Computed values

* Rb2TeCl3I3 [#160]: PBE0@PBE computed minimum direct energy gap 3.474 eV
* chalcopyrite CuAlS2 [I-42d]: DFT-PBEsol computed minimum direct energy gap 1.763 eV; vs experiment: band gap = 3.5 eV (chalcopyrite, direct)
* In2AlAs2P [#156], at 3 GPa: SCAN computed minimum direct energy gap 1.041 eV
* potassium zinc zirconium oxide K2ZnZrO4 [#216]: DFT (LDA) computed minimum direct energy gap 2.029 eV
* GaAlO3 [R3m]: HSE06@PBE computed minimum direct energy gap 3.645 eV; vs experiment: GaAlO3 (alloy, R-3c): band gap = 6.45 eV (film, XPS energy-loss onset)
* gallium aluminum nitride Ga2AlN3 [#156], uniaxial strain ε = -3% along [11-20]: HSE06@PBE computed minimum direct energy gap 3.590 eV; vs experiment: Ga2AlN3 (alloy, P63mc): band gap = 4.09 eV (film, photoluminescence peak)
* Sr2TiSnO6 [I4/m], -4.5% biaxial strain in the (100) plane: optB88-vdW computed minimum direct energy gap 3.181 eV
* InS, sheet: DFT (r2SCAN) computed minimum direct energy gap 2.725 eV
* ordered Ga0.75Al0.25P0.25As0.75 [#8]: GW (G₀W₀@PBE) computed minimum direct energy gap 1.768 eV
* ordered Mg0.25Zn0.75O [#156], -1.5% (0001) biaxial strain: PBE+D4 computed minimum direct energy gap 1.085 eV; vs experiment: Mg0.25Zn0.75O (alloy, P63mc): band gap = 3.83 eV (film, optical absorption)
* ordered Hf0.5Ti0.5O2 [#5], +2% (001) biaxial strain: B3LYP computed minimum direct energy gap 4.894 eV
* ordered Sn0.5Si0.5O2 [#3], +2% (001) biaxial strain: DFT-PBE computed minimum direct energy gap 2.635 eV
* PbSi3C4 [#156], uniaxial strain ε = -0.75% along [11-20]: r2SCAN0 computed minimum direct energy gap 2.646 eV
* ordered Rb0.5Li0.5F [#15]: HSE06@PBE computed minimum direct energy gap 8.653 eV
* scandium zinc indium carbide ScZnInC2 [#115]: DFT-PBEsol computed minimum direct energy gap 0.307 eV
* ordered RuSi0.25Ge0.75 [#146], lattice fixed to that of Co4SiGe3: vdW-DF-cx computed minimum direct energy gap 0.214 eV
* scandium aluminum nitride Sc2AlN3 [#139]: GW (G₀W₀@PBEsol) computed minimum direct energy gap 1.534 eV
* magnesium zinc cadmium oxide MgZn3Cd2O6 [#8], +1% (100) biaxial strain: DFT-PBE computed minimum direct energy gap 0.575 eV
* germanium dioxide (GeO2) [#141]: DFT-PBE computed minimum direct energy gap 2.960 eV; vs experiment: GeO2 (rutile, P42/mnm): band gap = 4.68 eV (10 K, optical absorption)
* ordered ZnSe0.5Te0.5 [#3], +2.4% (100) biaxial strain: HSE06@PBE computed minimum direct energy gap 1.292 eV; vs experiment: unstrained ZnSe0.5Te0.5 (alloy, F-43m): band gap = 2.3 eV
* lithium tungstate (Li2WO4) [#227]: HSE06@PBE computed minimum direct energy gap 6.566 eV
* A-type yttrium oxide [#164]: HSEsol computed minimum direct energy gap 6.080 eV; vs experiment: Y2O3 (Ia-3): band gap = 5.6 eV (approximate value)
* ordered Mg0.5Zn0.5SiN2 [#7], at 5 GPa: HSE06@PBE computed minimum direct energy gap 5.775 eV
* lead scandium tantalate (Pb2ScTaO6) [#123], at 8 GPa: hybrid DFT (HSE06) computed minimum direct energy gap 3.046 eV